CdHg4Se5 (I-4m2) by Stillinger-Weber (force field) → V/N 28.1 Å³/atom
Sn2SiGe3 (Cm) by DFT-PBE → V/N 27.1 Å³/atom
Si2GeC (P-4m2) by DFT (LDA) → V/N 14.5 Å³/atom
rock-salt CsCl (Fm-3m) by DFT-PBEsol → V/N 40.9 Å³/atom [experimental value: volume 43.24 Å³/atom (diffraction)]
HgYCsS₃ (No. 63) by DFT-r2SCAN → V/N 29.0 Å³/atom
Al₄YLa₃O₁₂ (No. 229) by DFT-PBE → V/N 10.9 Å³/atom
ordered PbTe₀.₂₅S₀.₇₅ (No. 221) by DFT (LDA) → V/N 27.0 Å³/atom
B1 LaTe by SevenNet-l3i5 (machine-learned potential) → V/N 34.2 Å³/atom [experimental value: volume 33.22 Å³/atom (diffraction)]
ordered TiNiSi₀.₇₅Ge₀.₂₅ (No. 6) by DFT (LDA) → V/N 12.6 Å³/atom
InTe-I by SevenNet-l3i5 (machine-learned potential) → V/N 33.9 Å³/atom [experimental value: InTe (Fm-3m): volume 29.22 Å³/atom (diffraction)]
Nb₆BC₃ (No. 38) by PET-OMAD-S (machine-learned potential) → V/N 11.9 Å³/atom
ZnO (F-43m) by DFT-r2SCAN → V/N 11.9 Å³/atom [experimental value: ZnO (P63mc): volume 11.90 Å³/atom (293 K, diffraction)]
TaRuPb₂O₆ (No. 123) by DFT-r2SCAN → V/N 12.9 Å³/atom
CoTiO3 (R-3) by rigid-ion Morse (force field) → V/N 10.6 Å³/atom [experimental value: volume 10.27 Å³/atom (diffraction)]
fluorite-type Al₂Pt by EAM (force field) → V/N 16.9 Å³/atom [experimental value: volume 17.20 Å³/atom (diffraction)]
InGaAl2O6 (R32) by DFT-PBE → V/N 10.2 Å³/atom
Sn₃S₅Se (No. 8) by PBE+D3(BJ) → V/N 23.1 Å³/atom
Ca2Ti3O8 (C2/m) by DFT-PBEsol → V/N 12.1 Å³/atom
ordered GaP₀.₈As₀.₂ (No. 82) by PET-OMat-S+D3(BJ) (machine-learned potential) → V/N 20.7 Å³/atom
ordered Sn₀.₅Ge₀.₅SSe (No. 6) by rev-vdW-DF2 → V/N 23.0 Å³/atom
NiPdGe (No. 31) by PET-OMat-S (machine-learned potential) → V/N 13.8 Å³/atom
TaNbAsP (Imm2) by PET-OMAD-S (machine-learned potential) → V/N 16.3 Å³/atom
MgSnGeO5 (Amm2) by rigid-ion Morse (force field) → V/N 11.8 Å³/atom
AgCo (No. 187) by MACE-MPA-0 (machine-learned potential) → V/N 14.7 Å³/atom
HfSSe (P-3m1) by PBE+D3(BJ) → V/N 22.9 Å³/atom
M-carbon (C) by DFT-r2SCAN → V/N 5.9 Å³/atom [experimental value: C (Fd-3m): volume 5.67 Å³/atom (diffraction)]
ordered PbS₀.₅Se₀.₅ (No. 166) by DFT-PBE → V/N 28.5 Å³/atom
CoFeMn (No. 156) by MEAM (force field) → V/N 11.7 Å³/atom
Hf3Zr5C2N6 (Pm) by DFT-PBEsol → V/N 11.9 Å³/atom
YNbO4 (P21) by DFT-PBEsol → V/N 11.8 Å³/atom [experimental value: YNbO4 (C2/c): volume 12.36 Å³/atom (diffraction)]
HfTi3O8 (C222) by DFT-PBEsol → V/N 12.0 Å³/atom
PbGe₂C (No. 187) by DFT-PBE → V/N 21.7 Å³/atom